Computed values

- rhombohedral CuNbF6 (R-3): r²SCAN volume 13.7 Å³ per atom
- tetragonal Gd2Cu3Sn6 (I4mm): r²SCAN volume 22.6 Å³ per atom
- C15 YIr2: GGA-PBE volume 18.1 Å³ per atom; vs experiment: volume = 17.75 Å³/atom (diffraction)
- tetragonal Rb3MgH5 (I4/mcm): r²SCAN volume 21.2 Å³ per atom; vs experiment: Rb3MgH5 (P4/ncc): volume = 22.23 Å³/atom (diffraction)
- tetragonal Ac2RuTl (P4/mmm): r2SCAN+rVV10 volume 29.4 Å³ per atom
- Pb2OS (C2/c): r2SCAN+rVV10 volume 22.5 Å³ per atom
- orthorhombic La3Cu4Ge4 (Immm): r²SCAN volume 19.8 Å³ per atom
- antiperovskite Mg3AsN (Pm-3m): r²SCAN volume 14.9 Å³ per atom
- Sr2Au3TaO6 (P6322): r²SCAN volume 17.0 Å³ per atom
- orthorhombic Pt2B (Pnnm): r²SCAN volume 13.1 Å³ per atom
- orthorhombic Gd2Mo3O12 (Pba2): r²SCAN volume 17.1 Å³ per atom; vs experiment: volume = 17.03 Å³/atom (diffraction)
- trigonal MgGa2S4 (P-3m1): HSE06+D3 volume 20.0 Å³ per atom; vs experiment: MgGa2S4 (C2/c): volume = 20.81 Å³/atom (diffraction)
- tetragonal NaLiS (P4/nmm): HSE volume 17.4 Å³ per atom
- tetragonal YPaO4 (P4/mmm): r²SCAN volume 12.8 Å³ per atom
- tetragonal Ba3AuH5 (P4/mmm): r²SCAN volume 21.1 Å³ per atom
- trigonal Na2Zn3PdCl12 (P-31m): rev-vdW-DF2 volume 22.6 Å³ per atom
- In2SiSe3 (P-1): r2SCAN+rVV10 volume 27.6 Å³ per atom
- YBr2F (P63/mmc): r2SCAN+rVV10 volume 23.7 Å³ per atom
- hexagonal AgRhO2 (P6_3/mmc): r2SCAN+rVV10 volume 12.6 Å³ per atom
- tetragonal ordered CuI0.5Br0.5 (P4/nmm): HSE06+D3 volume 22.8 Å³ per atom
- rhombohedral SnBO3 (R-3): r²SCAN volume 11.9 Å³ per atom
- tetragonal scheelite BiVO4: r²SCAN volume 12.7 Å³ per atom; vs experiment: BiVO4 (Pbcn): volume = 13.44 Å³/atom (diffraction)
- BaCl2·H2O (Pnma): r²SCAN volume 18.9 Å³ per atom
- RbOH (Pnma): r²SCAN volume 16.8 Å³ per atom
- orthorhombic BaIn3I5 (Cmcm): r2SCAN+rVV10 volume 41.4 Å³ per atom
- Sr3V2O8 (R-3m): r²SCAN volume 14.1 Å³ per atom; vs experiment: volume = 14.10 Å³/atom (diffraction)
- orthorhombic Cs2PdPt2S4 (Fddd): r2SCAN+rVV10 volume 26.1 Å³ per atom
- hexagonal Ir3Zn (P6_3/mmc): r²SCAN volume 14.1 Å³ per atom
- rhombohedral GdMg2Ni9 (R-3m): r²SCAN volume 13.1 Å³ per atom
- double perovskite Cs2NaYBr6: r2SCAN+rVV10 volume 35.2 Å³ per atom; vs experiment: volume = 36.12 Å³/atom (diffraction)
- monoclinic Ba6Nb2O11 (Cm): r²SCAN volume 18.0 Å³ per atom
- Ba2GeSi (Pmmn): GGA-PBE volume 32.6 Å³ per atom